DFT results

Crystal; Space group; System; Method; Remark; Result; experiment
tetragonal AuPd₂Pt; No. 123; (001)-plane biaxial strain: +3%, cell clamped out of plane; HSE06 hybrid DFT; -; "density of states within about 0.2 eV of the Fermi energy 0.985 states/eV per atom; average Fermi velocity 3.638 10⁵ m/s; E_strain 31.11 meV/atom; average in-plane stress (σ_xx + σ_yy)/2 (tensile > 0) 9.544 GPa"; -
cubic CoCsO₂; No. 227; -; r2SCAN+rVV10; -; "density of states within about 0.2 eV of the Fermi energy 0.262 states/eV per atom; spin polarisation of the electronic states near the Fermi level -97.34 %; highest spin magnetic moment among all atomic sites 2.905 Bohr magnetons"; CoCsO2 (Cmce): ordered moment = 2.628 μB (for Co, 300 K, neutron powder diffraction)
tetragonal Co₈Fe; No. 139; -; DFT-LDA; -; "density of states within about 0.2 eV of the Fermi energy 1.213 states/eV per atom; spin polarisation of the electronic states near the Fermi level -51.23 %; highest spin magnetic moment among all atomic sites 2.414 Bohr magnetons"; -
MoIr3Pt2; C2/m; -; r2SCAN meta-GGA; -; density of states within about 0.2 eV of the Fermi energy 0.821 states/eV per atom; -
orthorhombic SnTi₃; -; 4 GPa; r2SCAN meta-GGA; -; density of states within about 0.2 eV of the Fermi energy 0.846 states/eV per atom; -
tetragonal CuNaPS₄; No. 82; constrained to the AgCuPS₄ lattice; DFT (PBEsol); doubtful: a control may not isolate what it is meant to, or may not be quite as described; density of states within about 0.2 eV of the Fermi energy 0.909 states/eV per atom; -
Hf3Ti3GeSi2; P-62m; -; r2SCAN+SOC; -; density of states within about 0.2 eV of the Fermi energy 0.502 states/eV per atom; -
NaZnSb; P4/nmm; +3% biaxial strain in the (001) plane; DFT (PBEsol); -; "density of states within about 0.2 eV of the Fermi energy 0.170 states/eV per atom; E_strain 8.277 meV/atom; average in-plane stress (σ_xx + σ_yy)/2 (tensile > 0) 1.861 GPa"; -
orthorhombic C₄GeSi₅; No. 44; under uniaxial strain of -1% in the [100] direction; LAK; -; density of states within about 0.2 eV of the Fermi energy 0.074 states/eV per atom; -
tetragonal CaCuGa₂Pd; No. 119; 2.5 GPa; DFT (PBEsol); doubtful: it relaxed to a cell whose proportions differ from the given one's by over 8%; density of states within about 0.2 eV of the Fermi energy 0.507 states/eV per atom; -
trigonal S₂Se₄TiW₂; No. 156; under uniaxial strain of -2.4% in the [112̄0] direction; r2SCAN+rVV10; -; density of states within about 0.2 eV of the Fermi energy 0.244 states/eV per atom; -
monoclinic Au₆CoIn₂; No. 12; -; BLYP; -; "density of states within about 0.2 eV of the Fermi energy 0.548 states/eV per atom; spin polarisation of the electronic states near the Fermi level -43.98 %; highest spin magnetic moment among all atomic sites 1.631 Bohr magnetons"; -
TiNbInC; P-3m1; -; r2SCAN+SOC; -; density of states within about 0.2 eV of the Fermi energy 0.319 states/eV per atom; -
tetragonal NiPt₆Ru; No. 123; constrained to the RuIr₆Ni lattice; AM05; -; "density of states within about 0.2 eV of the Fermi energy 1.535 states/eV per atom; spin polarisation of the electronic states near the Fermi level -5.89 %"; -
L12 AlNi₃; -; under uniaxial strain of +0.8% in the [111] direction; HSE06 hybrid DFT; -; "density of states within about 0.2 eV of the Fermi energy 0.214 states/eV per atom; spin polarisation of the electronic states near the Fermi level 18.79 %; highest spin magnetic moment among all atomic sites 0.559 Bohr magnetons"; unstrained AlNi3 (cubic Cu3Au type (L1_2), Pm-3m): ordered moment = 0.075 μB (for Ni, magnetisation)
orthorhombic Fe₄NiPt; No. 65; +0.8% equibiaxial strain in (001); r2SCAN meta-GGA; -; "density of states within about 0.2 eV of the Fermi energy 0.741 states/eV per atom; spin polarisation of the electronic states near the Fermi level -60.73 %; highest spin magnetic moment among all atomic sites 2.913 Bohr magnetons"; -
rhombohedral CSi₄Sn₃; No. 160; 1 GPa; r2SCAN meta-GGA; -; density of states within about 0.2 eV of the Fermi energy 0.139 states/eV per atom; -
SrTiH4; R-3m; at 4 GPa; DFT (PBEsol); -; density of states within about 0.2 eV of the Fermi energy 0.339 states/eV per atom; -
CuSnBi2; I-42d; -; DFT-LDA; -; density of states within about 0.2 eV of the Fermi energy 0.515 states/eV per atom; -
rhombohedral FeTiV₃Zr; No. 160; -; HSE03; -; density of states within about 0.2 eV of the Fermi energy 0.731 states/eV per atom; -
tetragonal Ga₅Ru₄Zn; No. 123; -; AM05; -; density of states within about 0.2 eV of the Fermi energy 0.579 states/eV per atom; -
hexagonal GaNiTi; No. 189; -; r2SCAN meta-GGA; -; density of states within about 0.2 eV of the Fermi energy 0.551 states/eV per atom; -
HfTa3V4; P4/mmm; on the lattice of HfTa3Mo4; DFT (PBEsol); -; density of states within about 0.2 eV of the Fermi energy 1.865 states/eV per atom; -
A15 AuNb₃; -; (001)-plane biaxial strain: -3.6%, cell clamped out of plane; DFT (PBEsol); -; "density of states within about 0.2 eV of the Fermi energy 1.308 states/eV per atom; E_strain 76.15 meV/atom; average in-plane stress (σ_xx + σ_yy)/2 (tensile > 0) -21.53 GPa"; -